Calculations on vanadous chloride (No. 163) (transition: Néel) with r2SCAN+U+rVV10 fit to orders, Monte Carlo yield a Néel temperature by the fit to orders of 178 K. When VCl2 (P-3m1) is measured, the Néel temperature is 36 K (by neutron diffraction, on a powder). With r2SCAN+rVV10, we obtain for α-selenious anhydride a formation energy of -0.8 eV per atom. Experimentally, it has a formation enthalpy of -225 kJ/mol, or -0.777 eV/atom (298 K).